{"compound": "TiCoSi (titanium cobalt silicide)", "space_group": "P-62m, No. 189", "system": "platinum replacing silicon (next to 3 Co and 6 Ti), on 1 of 9 sublattice sites", "method": "r2SCAN meta-GGA", "lattice constant a [Å]": 6.129, "lattice constant c [Å]": 3.571, "mean distance from the doped site to its 9 nearest neighbours [Å]": 2.556, "change in volume per atom [%]": 1.568}
{"compound": "MoPd6In", "space_group": "P4/mmm", "system": "Pb substituting for In, 1 in 4", "method": "r2SCAN meta-GGA", "lattice constant a [Å]": 3.954, "lattice constant c [Å]": 7.958, "mean distance from the doped site to its 12 nearest neighbours [Å]": 2.869, "change in volume per atom [%]": 0.780}
{"compound": "FeIr2", "space_group": "C2/m", "method": "r2SCAN meta-GGA", "remark": "not the ground state", "lattice constant a [Å]": 9.850, "lattice constant b [Å]": 2.707, "lattice constant c [Å]": 6.376, "density [g/cm³]": 17.84, "mean distance to the nearest neighbour [Å]": 2.646, "β of the conventional cell [°]": 105.4}
{"compound": "In7Te10", "space_group": "R32", "system": "Cu substituting for In (site 3 of 3), 1 in 14", "method": "HSE06 hybrid DFT", "lattice constant a [Å]": 15.48, "lattice constant c [Å]": 18.96, "mean distance from the doped site to its 4 nearest neighbours [Å]": 2.664, "change in volume per atom [%]": 0.656}
{"compound": "intermetallic RuRhZnSn", "space_group": "F-43m, No. 216", "method": "r2SCAN meta-GGA", "lattice constant a [Å]": 6.196, "density [g/cm³]": 10.84, "mean distance to the nearest neighbour [Å]": 2.683, "shortest distance between two atoms [Å]": 2.683}
{"compound": "Zr2Ta3C5 (zirconium tantalum carbide)", "space_group": "I4/mmm, No. 139", "method": "r2SCAN meta-GGA", "lattice constant a [Å]": 3.227, "lattice constant c [Å]": 22.77}
{"compound": "intermetallic BaMg6Al2", "space_group": "P4/mmm, No. 123", "system": "tin replacing magnesium (12-fold site), on 1 of 48 sublattice sites", "method": "r2SCAN meta-GGA", "lattice constant a [Å]": 4.819, "lattice constant c [Å]": 9.747, "mean distance from the doped site to its 12 nearest neighbours [Å]": 3.228, "change in volume per atom [%]": -0.052}
{"compound": "Y2Cu4AlGe3 (yttrium copper aluminum germanide)", "space_group": "P-4m2, No. 115", "system": "zinc replacing aluminum, on 1 of 4 sublattice sites", "method": "r2SCAN meta-GGA", "lattice constant a [Å]": 4.008, "lattice constant c [Å]": 10.33, "mean distance from the doped site to its 4 nearest neighbours [Å]": 2.466, "change in volume per atom [%]": -0.062}
{"compound": "intermetallic FeCo2PdNi4", "space_group": "P-4m2, No. 115", "system": "germanium replacing nickel (next to 4 Co, 4 Ni and 4 Pd), on 1 of 16 sublattice sites", "method": "r2SCAN meta-GGA", "lattice constant a [Å]": 3.616, "lattice constant c [Å]": 7.021, "mean distance from the doped site to its 12 nearest neighbours [Å]": 2.592, "change in volume per atom [%]": 0.760}
{"compound": "HgZn3S3Te", "space_group": "Cm", "system": "In substituting for Hg, 1 in 4", "method": "r2SCAN meta-GGA", "remark": "doubtful: two programs disagree under PBEsol", "lattice constant a [Å]": 14.88}
{"compound": "PbSn2ZnSe3S", "space_group": "P1, No. 1", "method": "DFT (PBEsol)", "lattice constant a [Å]": 4.074, "lattice constant b [Å]": 6.875, "lattice constant c [Å]": 8.058, "density [g/cm³]": 6.136, "mean distance to the nearest neighbour [Å]": 2.580, "mean distance from S to its nearest neighbour [Å]": 2.419}
{"compound": "Y4Al2O", "space_group": "I4/mmm", "method": "r2SCAN meta-GGA", "lattice constant a [Å]": 4.583, "lattice constant c [Å]": 16.07, "density [g/cm³]": 4.187, "mean distance to the nearest neighbour [Å]": 2.654, "shortest distance between two atoms [Å]": 2.291}
{"compound": "A15 trichromium silicide", "system": "niobium replacing chromium, on 1 of 24 sublattice sites", "method": "r2SCAN meta-GGA", "lattice constant a [Å]": 4.510, "mean distance from the doped site to its 14 nearest neighbours [Å]": 2.662, "change in volume per atom [%]": 2.045}
{"compound": "intermetallic Ti6TaIn5", "space_group": "Cmmm, No. 65", "system": "tin replacing indium (site 1 of 3), doped with 10% tin", "method": "r2SCAN meta-GGA", "lattice constant a [Å]": 4.260, "lattice constant b [Å]": 12.99, "lattice constant c [Å]": 8.140, "mean distance from the doped site to its 12 nearest neighbours [Å]": 3.019, "change in volume per atom [%]": 0.338}
{"compound": "intermetallic W3Mo5", "space_group": "P4mm, No. 99", "system": "niobium replacing molybdenum (site 2 of 4), on 1 of 20 sublattice sites", "method": "r2SCAN meta-GGA", "lattice constant a [Å]": 4.472, "lattice constant c [Å]": 6.325, "mean distance from the doped site to its 8 nearest neighbours [Å]": 2.756, "change in volume per atom [%]": 0.386}
{"compound": "intermetallic CaY2Cu", "space_group": "P4/mmm, No. 123", "method": "r2SCAN meta-GGA", "lattice constant a [Å]": 3.533, "lattice constant c [Å]": 9.353, "density [g/cm³]": 4.003, "mean distance to the nearest neighbour [Å]": 3.122, "shortest distance between two atoms [Å]": 2.985}
{"compound": "intermetallic TiW", "space_group": "Cmme, No. 67", "method": "r2SCAN meta-GGA", "lattice constant a [Å]": 3.154, "lattice constant b [Å]": 4.575, "lattice constant c [Å]": 9.109, "density [g/cm³]": 11.71, "mean distance to the nearest neighbour [Å]": 2.711, "shortest distance between two atoms [Å]": 2.699}
{"compound": "ScHf2Cu9", "space_group": "C2/m", "method": "r2SCAN meta-GGA", "lattice constant a [Å]": 8.500, "lattice constant b [Å]": 4.905, "lattice constant c [Å]": 8.570}
{"compound": "Ba8Pt3S", "space_group": "R-3m", "system": "Sr substituting for Ba (next to 2 Pt and 1 S), 3.12% Sr", "method": "r2SCAN meta-GGA", "lattice constant a [Å]": 9.189, "lattice constant c [Å]": 22.77, "mean distance from the doped site to its 3 nearest neighbours [Å]": 3.061, "change in volume per atom [%]": -0.641}
{"compound": "2H-molybdenum diselenide", "method": "r2SCAN+D3(BJ)", "lattice constant a [Å]": 3.301, "lattice constant c [Å]": 13.01, "experiment": "a = 3.289, c = 12.96 Å (2H hexagonal, single crystal, single-crystal XRD)"}
{"compound": "tetragonal Be12Ti", "system": "magnesium replacing titanium, on 1 of 4 sublattice sites", "method": "r2SCAN meta-GGA", "lattice constant a [Å]": 7.355, "lattice constant c [Å]": 4.155, "mean distance from the doped site to its 20 nearest neighbours [Å]": 2.712, "change in volume per atom [%]": 0.939}
{"compound": "BaCdCr2O8 (barium cadmium chromium oxide)", "space_group": "I-4m2, No. 119", "method": "HSE06 hybrid DFT", "lattice constant a [Å]": 7.523, "lattice constant c [Å]": 6.578, "density [g/cm³]": 4.297, "mean distance to the nearest neighbour [Å]": 1.783, "mean distance from Ba to its 8 nearest neighbours [Å]": 2.631}
{"compound": "6H-zinc sulfide", "system": "arsenic replacing zinc (site 2 of 3), on 1 of 24 sublattice sites", "method": "r2SCAN meta-GGA", "lattice constant a [Å]": 3.817, "lattice constant c [Å]": 18.86, "mean distance from the doped site to its 4 nearest neighbours [Å]": 2.571, "change in volume per atom [%]": 1.316}
{"compound": "ZrNi3Si2 (zirconium nickel silicide)", "space_group": "P6/mmm, No. 191", "system": "molybdenum replacing zirconium, on 1 of 6 sublattice sites", "method": "r2SCAN meta-GGA", "lattice constant a [Å]": 4.933, "lattice constant c [Å]": 3.621, "mean distance from the doped site to its 18 nearest neighbours [Å]": 2.958, "change in volume per atom [%]": -1.355}